Computed values

formula & symmetry & method & result & lab value \\
\hline
Cu$_4$ZnSi & Cmcm, No. 63 & r2SCAN & average Cu Bader charge -0.09 e; average Zn Bader charge 0.27 e; average Si Bader charge 0.08 e & - \\
NdIr2 & Fd-3m & r2SCAN & V/N 19 Å³ per atom & volume 18.33 Å³/atom (diffraction) \\
Fr$_2$In$_4$O$_7$ & P-31m, No. 162 & r²SCAN shifted to the HSE06 gap & refractive index extrapolated to infinite wavelength 2.01; ε$_{inf}$ 4.05; real part of the complex refractive index at 589 nm 2.09; optical anisotropy Δn in the long-wavelength limit 0.042; refractive-index anisotropy at 589 nm 0.030; ν$_d$ 14 & - \\
BaSiO$_3$ & P-1, No. 2 & r2SCAN & energy separation ΔE to the next valence band 0.05 eV & - \\